Calculations on K2EuSiSe5 [P21/c] with r²SCAN+D3 yield a volume of 27.8 Å³ per atom. When it is measured, the volume is 28.44 Å³/atom (171 K, diffraction).
With r²SCAN+rVV10, we obtain for TlGaTe2 [I4/mcm] a volume of 30.6 Å³ per atom. In experiments on it, the volume is 30.48 Å³/atom (diffraction).
With B3LYP, we obtain for ZnAs2 [P21/c] a volume of 24.9 Å³ per atom. In experiments on it, the volume is 23.29 Å³/atom (diffraction).
With PBE0, we obtain for skutterudite LaRu4P12 a volume of 15.2 Å³ per atom.
With r²SCAN+D3, we obtain for Li2O [Fm-3m] a volume of 7.7 Å³ per atom. In experiments on it, the volume is 8.26 Å³/atom (diffraction).
Calculations on B31 RhGe with vdW-DF-cx yield a volume of 14.9 Å³ per atom. When it is measured, the volume is 15.01 Å³/atom (diffraction).
Calculations on Li(H2SeO3)(HSeO3) [Pc] with revPBE+D3 yield a volume of 10.8 Å³ per atom. Measurements on it find a volume of 10.77 Å³/atom (diffraction).
With GGA-PBE, we obtain for CeWO4Cl [Pc] a volume of 16.2 Å³ per atom. As measured, CeWO4Cl (Pc) has a volume of 15.78 Å³/atom (298 K, diffraction).
Calculations on hcp Hf [P63/mmc] with HSE06 yield a volume of 22.8 Å³ per atom. Experimentally, it has a volume of 22.38 Å³/atom (diffraction).
Calculations on Ti5Si3 [P63/mcm] with OFR2 yield a volume of 15.1 Å³ per atom. Measurements on it find a volume of 15.57 Å³/atom (diffraction).
With r²SCAN+U, we obtain for fluorite-type TbO2 (4f electrons in the valence) a volume of 12.1 Å³ per atom. Experimentally, it has a volume of 11.85 Å³/atom (diffraction).
Calculations on MnV2O4 [Fd-3m] with rev-vdW-DF2 yield a volume of 10.6 Å³ per atom. As measured, MnV2O4 (Fd-3m) has a volume of 11.04 Å³/atom (diffraction).